DFT results

DFT (LDA) gives PdSn in Pnma a computed band gap of 0.00 eV. As measured, it has a band gap of 0 eV (B31, a metal, no gap).
TM gives rubidium thallium indium oxide (Rb2TlInO4) in P2/m (ε_biax = +2% in the (010) plane) a computed band gap of 1.24 eV.
hybrid DFT (HSE06) gives intermetallic Ni3Sn in P63/mmc (ε_biax = -0.8% in the (10-10) plane) a computed band gap of 0.00 eV. Experimentally, unstrained Ni3Sn (P63/mmc) has a band gap of 0 eV (a metal, no gap).
HSE06+D3(BJ) gives GeTe2 in P21/c (at 6 GPa) a computed band gap of 0.00 eV. As measured, GeTe2 (phase not stated) has an optical gap of 0.82 eV (film, annealed at 100 °C, partly crystallised, Tauc plot).
B3PW91 predicts that As2TlO4F in C2/m has a computed band gap of 2.46 eV.
DFT (PBEsol) gives LuSbO4 in Cmmm a computed band gap of 1.25 eV.
DFT (PBEsol) predicts that Pb2ZnSSe2 in P3m1 has a computed band gap of 0.47 eV.
DFT (PBEsol) gives strontium tantalum fluoride (SrTaF7) in P21/m a computed band gap of 5.70 eV.
DFT (PBEsol) predicts that L12 Pd3Sn in Pm-3m (ε_biax = +2.4% in the (001) plane) has a computed band gap of 0.00 eV.
DFT (r2SCAN) gives ordered CdBr1.5Cl1.5 in C2 (pressurized to 1 GPa) a computed band gap of 2.67 eV.
hybrid DFT (HSE06) predicts that half-Heusler HfPdSn in F-43m has a computed band gap of 0.60 eV.
DFT (LDA) predicts that AuBiAs in P3m1 has a computed band gap of 0.00 eV.
hybrid DFT (HSE06) gives ordered MoGe0.5Si1.5 in C2 a computed band gap of 0.00 eV.
DFT (LDA) gives Y3ZnCd2In6 in C2/m a computed band gap of 0.00 eV.
N12-SX predicts that tungsten dinitride (WN2) in P-6m2 (ε_biax = -2.4% in the (10-10) plane) has a computed band gap of 1.63 eV.
hybrid DFT (HSE06) predicts that LiHF2 in R-3m has a computed band gap of 10.68 eV.
HSE03 predicts that intermetallic PtIrCu2 in Fm-3m has a computed band gap of 0.00 eV.
hybrid DFT (HSE06) gives intermetallic LiNbPtCd in F-43m (using the LiNbPtZn cell parameters) a computed band gap of 1.20 eV.
r2SCAN+rVV10 predicts that tungsten digermanide (WGe2) in I4/mmm has a computed band gap of 0.00 eV.
DFT (LDA) gives In4BAs3Sb2 in Cm a computed band gap of 0.00 eV.
DFT (r2SCAN) predicts that orthorhombic ruthenium diboride (strained +0.75% in shear between [001] and [100]) has a computed band gap of 0.00 eV. In the lab, unstrained RuB2 (Pmmn) shows a band gap of 0 eV (a metal, no gap).
vdW-DF-cx gives FeCu3Si6N6 in P-31m a computed band gap of 0.00 eV.
hybrid DFT (HSE06) gives Ag2SnGeBr6 in R3 (uniaxial [0001] strain of -1.5%) a computed band gap of 3.58 eV.
HISS gives intermetallic CoRh7 in Fm-3m (remark: not the ground state) a computed band gap of 0.00 eV.